Computed values

We ran PET-MAD-S 1.6 (machine-learned potential) on a neutral V_Mo center in ZrMoSe2Te2 [Pm] (24-atom supercell, elemental reference states) (remark: doubtful: it includes the strain energy of another functional's geometry) and found that its defect formation energy is 3.69 eV. When BN (hexagonal (layered), P63/mmc) is measured, the smallest direct gap is 6.42 eV (film, 300 K, photocurrent excitation spectroscopy). When zinc-blende BN is calculated with HSE03, the calculated smallest direct gap is 10.26 eV. We ran SevenNet-l3i5 (machine-learned potential) on a K_Sr center in SrGa2 [P6/mmm] (substituted fraction x = 1/8) and found that its substitution energy is 1.25 eV. When ordered GaSb0.8As0.2 [I-4] is calculated with PET-OMat-S+D3(BJ) (machine-learned potential), the elastic constant C44 is 40.83 GPa, the highest zone-centre vibration of the computed cell is 244.9 cm⁻¹, the Poisson's ratio (Hill average) is 0.256, the Vickers hardness (empirical estimate) is 4.686 GPa, the longitudinal speed of sound in a polycrystal is 4.150 km/s and the transverse speed of sound in a polycrystal is 2.377 km/s. We ran PBE on an As_Ge center in ordered CoGe0.25Si0.75 [R3] (substituted fraction x = 1/4) and found that its calculated gap between filled and empty levels is 0.000 eV. We ran PBE on the (11-20) surface of LaYO3 [P3m1] (5.7 Å film) and found that its calculated smallest direct gap is 2.735 eV. When Ni substituting for Sc in B2 ScAl [Pm-3m] (1 in 16) is calculated with PBEsol, the lattice constant a is 3.323 Å, the mean distance from the doped site to its 8 nearest neighbours is 2.629 Å and the change in volume per atom is -1.882 %. We ran LDA on LiFe6Si2Ge2 [R3m] and found that its net moment is 0.82 μB/atom. We ran PBEsol on PdAuSn8(010) [C222] (17.3-Å-thick slab) (remark: doubtful) and found that its density of states within about 0.2 eV of the Fermi level is 0.458 states/eV per atom. We ran PBE+D3(BJ) on a sheet of LaYC2I2 [Cm] (1 layer) and found that its mean distance to the nearest neighbour is 2.303 Å, its height between the outermost atoms is 7.186 Å, its lattice constant a is 3.977 Å and its lattice constant b is 7.389 Å. We ran rev-vdW-DF2 on WTiMoS6 [P3m1] and found that its bulk modulus is 60 GPa. We ran SCAN on Ta2Nb4N3 [C2/m] and found that its calculated band gap is 0.00 eV. When a P_B center (site 1 of 2) in ScTaB4 [Pmmm] (12.5% P doping) is calculated with PBEsol, the density of states within about 0.4 eV of the Fermi level is 0.279 states/eV per atom. We ran r²SCAN on ordered Hf0.5Zr0.5O2(010) [Pc] (5.2-Å-thick slab) and found that its electron affinity is 3.19 eV. We ran PBEsol on GePb3C3Sn(11-20) [P3m1] (5.9-Å-thick slab) and found that its mean distance to the nearest neighbour is 2.116 Å, its distance between the film's outermost nuclei is 4.857 Å and its shortest distance between two atoms is 1.292 Å. Measurements on SiO2 (amorphous) find an electron affinity of 0.9 eV (298 K). When α-cristobalite SiO2(100) [P4_32_12] (5.1-Å-thick slab) is calculated with PBE, the electron affinity is 2.93 eV. When Bi substituting for Ti in TiHfCN [P4/mmm] (1 in 8) is calculated with MACE-MPA-0 (machine-learned potential), the substitution energy is 7.59 eV. When a neutral Se_S center in a sheet of HfSSe (supercell size: 36 atoms) is calculated with AM05, the calculated widest gap near the Fermi level is 0.639 eV and the calculated gap between filled and empty levels is 0.639 eV. We ran PBEsol on Pt5NiGe3Si(010) [Amm2] (5.2-Å-thick slab) and found that its surface energy is 1.42 J/m2. When NbMo3S7Se [P3m1] is calculated with PBE+D3(BJ), the density of states within about 0.4 eV of the Fermi level is 0.190 states/eV per atom. We ran r²SCAN on a Cd_In center (site 4 of 4) in ordered InP0.75As0.25 [R3m] (substituted fraction x = 1/16) and found that its substitution energy is 1.14 eV. When a free-standing 2D crystal of ordered InTe0.5Se0.5 [R3m] (thickness of 3 layers) is calculated with r2SCAN+D3(BJ) (remark: doubtful), the electron affinity is 4.11 eV. When a neutral C vacancy in TiNbC2 [R-3m] (28-atom cell, from the pure elements) is calculated with MACE-MPA-0 (machine-learned potential), the defect formation energy is 0.32 eV. We ran LDA on rhombohedral K2Sn2O3 [R-3m] and found that its energy of formation is -1.66 eV/atom.